First-principles data

Calculations on Al2Ge2O7 (C2/c) with HSE yield a computed E_gap of 5.56 eV.
With r2SCAN+U, we obtain for PbNi2F6 (P-31m) a computed E_gap of 4.61 eV.
With HSE, we obtain for Cu8Cd3Sn4MoTe8Se8 (Cm) a computed E_gap of 0.00 eV.
With HSE06+D3, we obtain for ZnInGaO4 (indium gallium zinc oxide) (P21/m) a computed E_gap of 2.92 eV. In experiments on ZnInGaO4 (R-3m), the band gap is 3.27 eV (powder, optical gap).
With HSE, we obtain for NdGaSi2O7 (P21/c) (remark: 4f levels left out) a computed E_gap of 6.15 eV.
With HSE, we obtain for Bi8FeSb3S16Br4 (P-1) a computed E_gap of 0.84 eV.
Calculations on the Sc-Ti-Pt compound Sc2TiPt3 (P4/mmm) with GGA-PBEsol yield a computed E_gap of 0.00 eV.
With HSE, we obtain for Rb2Pt(CN)4 (rubidium tetracyanoplatinate(II)) (P21/c) a computed E_gap of 4.69 eV.